Simulation summary

We ran rSCAN on half-Heusler yttrium platinum antimonide (at 2 gigapascals) and found that its average volume per atom is 23.4 Å^3/atom. In the lab, YPtSb (F-43m) at ambient pressure shows a volume of 23.05 Å³/atom (diffraction).
When BP in P63/mmc is calculated with PBE, the average volume per atom is 10.3 Å^3/atom. Experimentally, BP (F-43m) has a volume of 11.68 Å³/atom (diffraction).
We ran r2SCAN+rVV10 on Fe2ZrSi2 in I4/mmm and found that its average volume per atom is 13.5 Å^3/atom.
We ran AM05 on α-gallium nitride and found that its average volume per atom is 11.3 Å^3/atom. In experiments on it, the volume is 11.52 Å³/atom (diffraction).
We ran WC on AlB2-type MgB2 in P6/mmm and found that its average volume per atom is 9.7 Å^3/atom. In the lab, MgB2 (P6/mmm) shows a volume of 9.68 Å³/atom (diffraction).
When tetragonal ordered Ga$_{0.5}$Al$_{0.5}$As in No. 115 is calculated with PBEsol, the average volume per atom is 22.8 Å^3/atom.
When CdZnSe2 in P-4m2 (at 2 GPa) is calculated with PBEsol, the average volume per atom is 24.4 Å^3/atom.
When bcc barium is calculated with LDA, the average volume per atom is 53.8 Å^3/atom. Measurements on it find a volume of 63.44 Å³/atom (300 K, diffraction).
We ran PBEsol on tetragonal NbHfSi$_{2}$ in No. 123 and found that its average volume per atom is 17.5 Å^3/atom.
We ran WC on SrAl4 in I4/mmm and found that its average volume per atom is 21.9 Å^3/atom.
We ran optB88-vdW on rock-salt HfC in Fm-3m and found that its average volume per atom is 12.3 Å^3/atom.
When tetragonal ordered Mg$_{0.5}$Hg$_{0.5}$S in No. 115 (-3% [001] uniaxial strain) is calculated with PBE+D3(BJ), the average volume per atom is 24.2 Å^3/atom.
When B3 beryllium telluride (at 4 gigapascals) is calculated with PET-OMat-S (machine-learned potential), the average volume per atom is 21.3 Å^3/atom.
When A15 CoV$_{3}$ is calculated with BLYP, the average volume per atom is 13.0 Å^3/atom.
We ran rigid-ion Morse (force field) on scheelite-type zirconium germanate and found that its average volume per atom is 10.5 Å^3/atom. Experimentally, it has a volume of 10.41 Å³/atom (diffraction).
We ran r2SCAN on NbC in P-6m2 and found that its average volume per atom is 11.6 Å^3/atom. When NbC (Fm-3m) is measured, the volume is 11.16 Å³/atom (diffraction).
We ran SevenNet-l3i5+D3(BJ) (machine-learned potential) on 2H-SnS2 in P-3m1 (-1.5% uniaxial strain along [1-100]) and found that its average volume per atom is 22.4 Å^3/atom.
When tetragonal InB$_{3}$P$_{4}$ in No. 121 is calculated with PET-OMAD-S (machine-learned potential), the average volume per atom is 14.3 Å^3/atom.
We ran LDA on 3C-silicon carbide in No. 216 (+1.6% [110] uniaxial strain) and found that its average volume per atom is 10.3 Å^3/atom. Measurements on unstrained SiC (F-43m) find a volume of 10.35 Å³/atom (diffraction).
When tetragonal ordered PbTe$_{0.5}$S$_{0.5}$ in No. 123 is calculated with LDA, the average volume per atom is 29.0 Å^3/atom.
When α-tin ((110) biaxial strain, ε = +1.6%) is calculated with PET-OMat-S (machine-learned potential), the average volume per atom is 37.7 Å^3/atom. Experiment gives unstrained Sn (Fd-3m) a volume of 34.19 Å³/atom (diffraction).
When rocksalt barium telluride is calculated with PBEsol, the average volume per atom is 42.1 Å^3/atom. When BaTe (Fm-3m) is measured, the volume is 42.62 Å³/atom (diffraction).
When antifluorite magnesium silicide ((110) biaxial strain, ε = +0.5%) is calculated with PBEsol, the average volume per atom is 21.3 Å^3/atom. Experiment gives unstrained Mg2Si (Fm-3m) a volume of 21.22 Å³/atom (diffraction).
When Na3As-type sodium antimonide ((0001) biaxial strain, ε = +1%) is calculated with LDA, the average volume per atom is 27.8 Å^3/atom. Measurements on unstrained Na3Sb (P63/mmc) find a volume of 29.48 Å³/atom (diffraction).